crystal  symmetry  system  functional  remark  result  lab value
As₂Fe₂K  No. 139  (101) slab, 3.6 Å thick layer  GGA-PBEsol  -  surface energy 1.01 J/m2  -
NbNi3  Pmmn  -  r2SCAN+rVV10  -  density of states within about 0.2 eV of the Fermi level 0.610 states/eV per atom  -
CoCr  No. 123  (110) slab, 8.6 Å thick layer  MACE-MPA-0 (machine-learned potential)  -  surface energy 2.84 J/m2  -
Nb2CN  P3m1  (11-20) surface, 4.9 Å film  GGA-PBE  -  work function 3.95 eV  -
As₂MoNb  No. 164  Sn_As defect (site 2 of 2), 1 in every 16 substituted  r²SCAN  -  density of states within about 0.4 eV of the Fermi level 0.465 states/eV per atom  -
Ga  No. 64  (010) slab, 19.1 Å thick layer  r2SCAN+D3(BJ)  -  work function 4.84 eV  Ga (A11, Cmce): work function 4.16 eV (photoelectric)
AlGa₄P₄Sb  No. 8  -  GGA-PBE  -  density 4.085 g/cm³; mean distance to the nearest neighbour 2.410 Å; lattice constant a 20.73 Å; lattice constant b 3.990 Å; lattice constant c 5.631 Å; β of the conventional cell 105.8 °  -
Al₅As₃P₂  No. 160  (112̄0) slab, 8.0 Å thick layer  r²SCAN  -  surface energy 0.90 J/m2  -
CuCl  P42/ncm  sheet, 4 layers  HSE  -  electron affinity 3.05 eV  -
corundum-type O₃Ti₂  -  -  GGA-PBE  -  energy of formation -2.90 eV/atom  formation enthalpy -1520.9 kJ/mol (β, 298 K)
CdLi₄Mg₃  No. 166  Au_Mg defect (14-fold site), with 16.7% gold  DFT-LDA  -  density of states within about 0.4 eV of the Fermi level 0.355 states/eV per atom  -
Ba₂O₆TiZr  No. 225  -  B3LYP  -  calculated band gap 4.24 eV  Ba2O6TiZr (alloy, Pm-3m): band gap 3.3 eV (diffuse reflectance)
MgO₂Zn  No. 156  V_Mg (q = 0) defect (site 1 of 3), simulation box of 36 atoms  GGA-PBEsol  doubtful: the moment doesn't fit the electron count, so bands are partly filled on this k-mesh  net spin moment of the cell 1.837 μB; largest spin moment on one atom 0.328 μB  -
GeNi₂SiTi₂  No. 11  -  MACE-MPA-0 (machine-learned potential)  -  bulk modulus 161 GPa  -
MoO₈Sr₃Ti  No. 160  -  GGA-PBE  -  volume 15.7 Å³/atom  -
3C-Ag  -  (111) slab, 4.8 Å thick layer  WC  doubtful: it includes the strain energy of another functional's geometry  surface energy 1.00 J/m2  Ag (Fm-3m): mean surface energy 1.14 J/m²
W2Mo2STe7  Pm  -  PBE+rVV10L  -  density of states within about 0.4 eV of the Fermi level 0.347 states/eV per atom  -
AlFeLa₂O₆  No. 148  (112̄0) slab, 11.1 Å thick layer  r²SCAN  not the ground state  largest spin moment on one atom 3.899 μB  -
NbPS  Immm  (001) surface, 6.0 Å film  DFT-LDA  -  work function 5.33 eV  -
zinc-blende AsGa  No. 216  (110) slab, 10.2 Å thick layer  HSE06@PBE  -  ionization energy 5.28 eV  ionisation energy 5.47 eV ((110) face)
Ga₃PSb₂  No. 44  (010) slab, 18.7 Å thick layer  PBE+D3(BJ)  -  electron affinity 4.19 eV  -
H₂Sr  -  thin (001)-oriented layer, thickness ≈ 14 Å  HSE  -  electron affinity 0.96 eV  -
Se₂V  No. 164  v_V (q = 0) defect, +1.5% biaxial (0001) strain, 24-atom supercell, V-rich conditions  r²SCAN  doubtful: it includes the strain energy of another functional's geometry  defect formation energy 3.92 eV  -
AgTi₂  -  thin (001)-oriented layer, thickness ≈ 12 Å, Hf substituted for the outermost Ti  GGA-PBE  -  work function 4.19 eV  -